First-principles data

We ran DFT (PBEsol) on ScInS2 [P63/mmc] (+1% biaxial strain in the (10-10) plane) and found that its calculated band gap is 0.3 eV.
We ran HISS+SOC on MAX-phase niobium gallium carbide (-1% uniaxial strain parallel to [0001]) and found that its calculated band gap is 0.0 eV.
When Hf₃OSi [Cmcm] (under +6.75% shear between [100] and [010]) is calculated with DFT (r2SCAN), the calculated band gap is 0.0 eV.
We ran hybrid DFT (HSE06) on F₆HfInNa [P312] and found that its calculated band gap is 5.6 eV.
We ran B1WC on Rn [Im-3m] and found that its calculated band gap is 6.2 eV.
We ran DFT (r2SCAN) on AgAl₂CuS₄ [I-42m] (20 GPa) and found that its calculated band gap is 2.2 eV.
We ran DFT (LDA) on ordered Ga₀.₅Al₀.₅Te [I4/mcm] (remark: doubtful: the gap is so narrow that the bands may be crossed or inverted) and found that its calculated band gap is 0.0 eV.
When CoP₂Rh₄Sr [Immm] is calculated with DFT (PBEsol), the calculated band gap is 0.0 eV.
We ran hybrid DFT (HSE06) on Co₃PdPt [Imm2] and found that its calculated band gap is 0.0 eV.
When bismuth oxyselenide [I4/mmm] is calculated with hybrid DFT (HSE06), the calculated band gap is 1.1 eV.
We ran hybrid DFT (HSE06) on ordered SrIn₁.₅Ga₀.₅O₄ [R-3m] and found that its calculated band gap is 3.3 eV.
When Au₅Zn₃ [P4/mmm] ((001) biaxial strain, ε = +1.5%) is calculated with HSE03+SOC, the calculated band gap is 0.0 eV.
When SrMnF6 [P312] (on the lattice of CaMnF6) is calculated with hybrid DFT (HSE06), the calculated band gap is 5.5 eV.
When Na2CdSnCl6 [R3] is calculated with evGW0@r2SCAN, the calculated band gap is 4.8 eV.
When Al₂C₂Cr₃Mo [P3m1] ((10-10) biaxial strain, ε = +0.5%) is calculated with OFR2, the calculated band gap is 0.0 eV.
When Al₂MnNi [P4/mmm] is calculated with MS0, the calculated band gap is 0.0 eV.
We ran GW (G0W0 from PBEsol) on β-beryllia ((001) biaxial strain, ε = -0.5%) and found that its calculated band gap is 10.0 eV. In the lab, unstrained BeO (wurtzite, P63mc) shows a band gap of 10.6 eV.
When H₆K₂Ru [P-3m1] is calculated with rSCAN, the calculated band gap is 0.5 eV.
We ran r2SCAN+rVV10 on Ca₈Co [Fm-3m] (-1.5% uniaxial strain parallel to [110]) and found that its calculated band gap is 0.0 eV.
When Ba₂S₂Se₂Sn [P2₁/m] is calculated with GLLB-SC, the calculated band gap is 3.3 eV.
When Cd₅OTe₄ [I-4m2] (-2.4% uniaxial strain parallel to [001]) is calculated with OFR2, the calculated band gap is 0.6 eV.
We ran AM05 on AlInMgSc [Pmmm] and found that its calculated band gap is 0.0 eV.
When silicon ditelluride [I4/mcm] is calculated with PBEsol+D3(BJ)+SOC, the calculated band gap is 0.2 eV.
We ran DD-r2SCANH on lead zirconium oxide [R-3c] and found that its calculated band gap is 4.4 eV.